Simulation summary

CoCr3(PO4)4 (Pm) was studied in r²SCAN+U, where its cobalt site moment equals -2.98 Bohr magnetons.
Within r²SCAN+U, Mn2GeO4 (Pbam) is found to have a c-axis hole effective mass of 1.4 m_e and a m$_{h}$* (∥ a) of 1.7 m_e.
RhSn (P2$_{1}$3) was studied in DFT-r2SCAN, where its real part of the dielectric function at 633 nm equals 11 and its ε″(633 nm) equals 22.
Within DFT-r2SCAN, Sr$_{5}$In$_{4}$ (C2/m) is found to have a width of the photon-energy range with hyperbolic dispersion of 0.00 eV and an average interband ε₂ between 800 and 2500 nm of 23.
Sc$_{2}$GaGe$_{2}$ (P4/mbm) was studied in DFT-r2SCAN, where its mean atoms-in-molecules (AIM) charge on Sc equals 1.49 e, its mean atoms-in-molecules (AIM) charge on Ga equals -0.35 e and its mean atoms-in-molecules (AIM) charge on Ge equals -1.31 e.
As measured, RbBe2(BO3)F2 (R32) has an optical gap of 8.18 eV (UV absorption edge). Within DFT-HSE06, RbBe2(BO3)F2 (R32) is found to have a calculated band-gap energy of 7.9 eV.
Within r²SCAN+rVV10, Cs$_{4}$Ti$_{3}$S$_{14}$ (C2/c) is found to have a Cs 5p orbital occupancy per atom of 6.0, a Cs 5p-band center vs. VBM (occupied states) of -7.87 eV, a Ti 3d orbital occupancy per atom of 2.7, a Ti 3d-band center vs. VBM (occupied states) of -2.32 eV, a S 3p orbital occupancy per atom of 4.5 and a S 3p-band center vs. VBM (occupied states) of -2.75 eV.
Within DFT-r2SCAN, Ca$_{6}$MgCu$_{2}$ (Immm) is found to have a Cu 3d orbital occupancy per atom of 9.9 and an occupied Cu 3d band center relative to the Fermi level of -2.93 eV.
Sc$_{2}$MgSi$_{2}$ (P4/mbm) was studied in DFT-r2SCAN, where its ratio of absorption cross-section to particle volume for a small sphere suspended in water at wavelengths of 400 to 700 nm equals 14 μm²/μm³ and its ratio of absorption cross-section to particle volume for a small sphere suspended in water at wavelengths of 700 to 1350 nm equals 5.2 μm²/μm³.
ScNbGe (I4/mmm) was studied in DFT-r2SCAN, where its modulus of rigidity equals 38.9 GPa, its Young's modulus of elasticity equals 105 GPa, its Poisson's ratio equals 0.35, its volumetric mass density equals 6.18 g/cm³, its inverse volume compressibility equals 119 GPa and its universal elastic anisotropy index equals 20.
YMnO3 (P63cm) was studied in r²SCAN+U, where its m$_{h}$* (ab plane) equals 4.8 m_e and its c-axis hole effective mass equals 19 m_e.
KAtO3 (R3m) was studied in DFT-r2SCAN, where its shortest At–O distance equals 1.97 angstrom and its shortest K–O distance equals 3.01 angstrom.
Na5CoF8 (Cmmm) was studied in r²SCAN+U, where its formation enthalpy equals -2.7 eV atom⁻¹.
MgNi$_{2}$RhN (P4/mmm) was studied in DFT-r2SCAN, where its width of the photon-energy range with hyperbolic dispersion equals 0.00 eV and its average interband ε₂ between 800 and 2500 nm equals 27.
Within DFT-r2SCAN, Y3MgPd2 (P4/mmm) is found to have a mean atoms-in-molecules (AIM) charge on Y of 1.46 e, a mean atoms-in-molecules (AIM) charge on Mg of -0.59 e and a mean atoms-in-molecules (AIM) charge on Pd of -1.90 e.
Lu2TiO5 (Pnma) was studied in DFT-r2SCAN, where its Lu 5d orbital occupancy per atom equals 1.2, its Lu 5d-band center vs. VBM (occupied states) equals -2.83 eV, its Lu 4f orbital occupancy per atom equals 14, its Lu 4f-band center vs. VBM (occupied states) equals -1.78 eV, its Ti 3d orbital occupancy per atom equals 1.9 and its Ti 3d-band center vs. VBM (occupied states) equals -3.18 eV.
Within r²SCAN+U, AcVAsO$_{6}$ (P312) is found to have a valence-band separation E$_{v1}$ − E$_{v2}$ within the VBM spin channel of 1.59 eV.
Within DFT-r2SCAN, RhIr$_{3}$ (I4/mmm) is found to have a Rh 4d orbital occupancy per atom of 8.1, an occupied Rh 4d band center relative to the Fermi level of -3.49 eV, an Ir 5d orbital occupancy per atom of 7.8 and an occupied Ir 5d band center relative to the Fermi level of -3.87 eV.
Within r²SCAN shifted to the HSE06 gap, FeSbSe (P21/c) is found to have an index of refraction at 589 nm almost perpendicular to the ab-plane of 5.03, a refractive index along the b axis at 589 nm of 5.24 and a refractive index n at 10° from [100] (λ = 589 nm) of 5.75.
Within r²SCAN+rVV10, RaAsH (R3m) is found to have an energy spacing of the two uppermost valence bands of 0.00 eV.
Within DFT-r2SCAN, MoRh$_{2}$Ir (Cmcm) is found to have a ρλ product along the least favorable axis of 10.9 ×10⁻¹⁶ Ω m².
Within DFT-r2SCAN, Sc6Cu5Si (Cmmm) is found to have a stiffness matrix element C$_{44}$ of 58.6 GPa, a stiffness matrix element C$_{55}$ of 61.7 GPa and a stiffness matrix element C$_{66}$ of 31.3 GPa.
Within DFT-r2SCAN, VCr$_{2}$B$_{6}$ (P6/mmm) is found to have a lightness (L*) of 80, a CIELAB a* of -1, a CIE 1976 b* coordinate of 10 and a C* of 10.
NaLiMgSi (F$\bar{4}$3m) was studied in DFT-r2SCAN, where its shortest Li–Si distance equals 2.87 angstrom, its shortest Na–Li distance equals 2.87 angstrom and its shortest Na–Mg distance equals 2.87 angstrom.
La$_{6}$IrZn$_{5}$ (Cmmm) was studied in DFT-r2SCAN, where its width of the photon-energy range with hyperbolic dispersion equals 0.00 eV and its average interband ε₂ between 800 and 2500 nm equals 37.
Within r²SCAN shifted to the HSE06 gap, Rb$_{2}$AgF$_{5}$ (P4/mmm) is found to have a calculated optical absorption onset relative to E$_{g}$ of 0.57 eV, a photon energy at which the direct absorption coefficient reaches 10 μm⁻¹ of 2.76 eV, a direct-transition absorption coefficient α(589 nm) of 0.00 per μm and a η$_{max}$ of an ideal 0.5 μm thick solar cell (direct transitions only) of 6.3 %.
WO2(TeO3) (Cc) was studied in DFT-r2SCAN, where its energy above the ground-state hull equals 47 meV per atom, its energy of cohesion equals 5.22 eV atom⁻¹, its volumetric mass density equals 6.58 g/cm³ and its formation enthalpy with spin-orbit coupling equals -1.710 eV atom⁻¹.
Within DFT-HSE06, NiTeSe2 (P21) is found to have a calculated band-gap energy of 1.3 eV.
Within DFT-r2SCAN, Sr$_{2}$Cu$_{4}$Sn$_{3}$Ge (P$\bar{4}$m2) is found to have a ρλ product along the least favorable axis of 22.5 ×10⁻¹⁶ Ω m².
HTeO$_{3}$ (Pna2$_{1}$) was studied in r²SCAN+rVV10 shifted to the HSE06 gap, where its RI (long-wavelength limit) equals 1.97, its high-frequency dielectric constant equals 3.87, its refractive index at 589 nm equals 2.02, its static electronic birefringence equals 0.098, its 589 nm birefringence equals 0.111 and its V$_{d}$ equals 26.
Sc$_{12}$ZnIn$_{3}$ (P4/mmm) was studied in DFT-r2SCAN, where its bulk modulus B$_{0}$ equals 64 GPa.
Within DFT-r2SCAN, PtAg$_{3}$Zn$_{4}$ (P4/mmm) is found to have a modulus of rigidity of 33.5 GPa, a Young's modulus of elasticity of 91.9 GPa, a Poisson's ratio of 0.37, a volumetric mass density of 10.7 g/cm³, an inverse volume compressibility of 119 GPa and a universal elastic anisotropy index of 4.1.